orthorhombic GeH₄ (space group P2₁2₁2₁) by r2SCAN+rVV10 (remark: doubtful: two programs disagree under rev-vdW-DF2) => volume 12 Å³/atom
InAl4N2As3 (space group I-4m2) by PET-MAD-S 1.6 (machine-learned potential) => volume 18 Å³/atom
rhombohedral CsLaSe₂ (space group R3̄m) by HISS => volume 36 Å³/atom
tetragonal Cl₄I₂K₂W (space group I4/mmm) by PBEsol => volume 30 Å³/atom
Fe3Se3S (space group R-3m) by HSE06 (remark: doubtful) => volume 21 Å³/atom
cubic Ni₃Ru₅ (space group Im3̄m) by r2SCAN => volume 13 Å³/atom
orthorhombic B₄Cr₂InV (space group Pmmm) by r2SCAN => volume 10 Å³/atom
rhombohedral Ag₂MnO₆Te (space group R3) by r2SCAN => volume 13 Å³/atom
rhombohedral As₂O₈Sr₃ (space group R3̄m) by PBEsol => volume 14 Å³/atom
rhombohedral Nb₂Ru₃Sn₂ (space group R3m) by PBEsol => volume 17 Å³/atom
Ga2PAs (space group Cm), +1% biaxial strain in the (010) plane by PBEsol => volume 22 Å³/atom
monoclinic C₂N₄O₄Te₃ (space group C2/c) by rVV10 => volume 17 Å³/atom
MoAg4 (space group I4/mmm) by HSE06 => volume 17 Å³/atom
monoclinic Au₈Cd₃ (space group C2/m) by r2SCAN => volume 18 Å³/atom
C10H4Bi2S2 (space group P21/c) by r2SCAN+D3(BJ) => volume 14 Å³/atom
trigonal BaHfO₈V₂ (space group P3̄m1) by SCAN => volume 16 Å³/atom
rhombohedral NiO₄Sr₃ (space group R3̄c) by PBEsol => volume 15 Å³/atom
triclinic C₁₂H₁₀Br₂CdN₂O₄ (space group P1̄) by rVV10 => volume 12 Å³/atom
tetragonal AgPt₆Sc (space group P4/mmm), (001) in-plane biaxial strain of -0.8% by HSE06 => volume 15 Å³/atom
CdHg3S3Se (space group Amm2) by r2SCAN => volume 27 Å³/atom
orthorhombic AlAsGaP (space group Pmm2), (100) in-plane biaxial strain of +0.75% by PBEsol => volume 22 Å³/atom
tetragonal Ni₃Ta₂ (space group P4/nmm), (001) in-plane biaxial strain of +0.5% by EAM (force field) (remark: doubtful: it relaxed to a cell whose proportions differ from the given one's by over 8%) => volume 13 Å³/atom
tetragonal Pb₄S₄SnTe (space group I4mm), under uniaxial strain of +1% in the [100] direction by r2SCAN => volume 29 Å³/atom
orthorhombic Ru₂Si₄Ti₃V (space group Amm2), under uniaxial strain of +1.5% in the [010] direction by MACE-MPA-0 (machine-learned potential) (remark: doubtful: it relaxed to a cell whose proportions differ from the given one's by over 8%) => volume 14 Å³/atom
Ca8Mg5Zn (space group Cmmm), at 1 GPa by PBEsol => volume 30 Å³/atom
monoclinic Mn₃Pd₇ (space group C2/m), NM calculation by PBEsol => volume 14 Å³/atom
tetragonal CuFeHf₂ (space group P4/mmm) by r2SCAN => volume 16 Å³/atom
C2H9N4O4P (space group Cc), at 3 GPa by r2SCAN+D3(BJ) => volume 8 Å³/atom; vs experimental value: C2H9N4O4P (Cc) at ambient pressure: volume = 9.31 Å³/atom (293 K, diffraction)
orthorhombic Mo₃Pt₅ (space group Pmm2), under uniaxial strain of +3.6% in the [100] direction by r2SCAN => volume 15 Å³/atom
rhombohedral AlAsIn₄N₄ (space group R3m), under uniaxial strain of -1.2% in the [0001] direction by PET-OMat-S (machine-learned potential) => volume 17 Å³/atom
rhombohedral Al₂As₅B₂Ga (space group R3m) by r2SCAN => volume 19 Å³/atom
beta-O by r2SCAN+rVV10 => volume 16 Å³/atom